DFT results

1. BaMgBO3F in P-6: r²SCAN+D3(BJ)-ATM (remark: without LO-TO splitting) top optical phonon 1249 cm⁻¹
2. Mg2Zn3S4Se in I-4m2: r²SCAN+D4 (remark: without LO-TO splitting) top optical phonon 406 cm⁻¹
3. rhombohedral ordered Ni3Te1.5Se0.5 in No. 146, same cell size and shape as Pd6Te3Se: r2SCAN meta-GGA (remark: without LO-TO splitting) top optical phonon 202 cm⁻¹
4. InGaSb2 in R3m: PET-OMat-S (machine-learned potential) (remark: without LO-TO splitting) top optical phonon 200 cm⁻¹
5. orthorhombic ZrV2C2 in No. 71: r2SCAN meta-GGA (remark: without LO-TO splitting) top optical phonon 679 cm⁻¹
6. Gd3ScO in Pm-3m, +1.2% biaxial strain in the (001) plane: r2SCAN meta-GGA (remark: not the ground state; without LO-TO splitting) top optical phonon 271 cm⁻¹
7. tetragonal VMo5Ge2 in No. 115: MACE-MPA-0 (machine-learned potential) (remark: without LO-TO splitting) top optical phonon 260 cm⁻¹
8. monoclinic ordered InAs0.25P0.75 in No. 8: GFN1-xTB (tight binding) (remark: without LO-TO splitting) top optical phonon 335 cm⁻¹
9. cubic Ru2Si in No. 225: HSE06 hybrid DFT (remark: without LO-TO splitting) top optical phonon 405 cm⁻¹
10. orthorhombic ordered In0.8Ga0.2As0.2Sb0.8 in No. 44, at 6 gigapascals: DFT (PBEsol) (remark: without LO-TO splitting) top optical phonon 234 cm⁻¹
11. WP2 in C2/m, +1.5% biaxial strain in the (100) plane: PET-OMat-S (machine-learned potential) (remark: without LO-TO splitting) top optical phonon 467 cm⁻¹ [lab value: unstrained WP2 (C2/m): highest zone-centre phonon = 508 cm⁻¹ (single crystal, Raman scattering)]
12. trigonal SrPb2Se3 in No. 164: PET-MAD-S 1.6 (machine-learned potential) (remark: without LO-TO splitting) top optical phonon 166 cm⁻¹
13. tetragonal Y2CoPdC in No. 123: PET-OMat-S (machine-learned potential) (remark: without LO-TO splitting) top optical phonon 811 cm⁻¹
14. PdPtAgGa in I4/mmm: HSE06 hybrid DFT (remark: without LO-TO splitting) top optical phonon 225 cm⁻¹
15. Al2S3 in Pbcn: r2SCAN meta-GGA (remark: without LO-TO splitting) top optical phonon 441 cm⁻¹
16. Bi2STeCl2 in P3m1, +2% uniaxial strain along [0001]: HSE06+D3 (remark: without LO-TO splitting) top optical phonon 253 cm⁻¹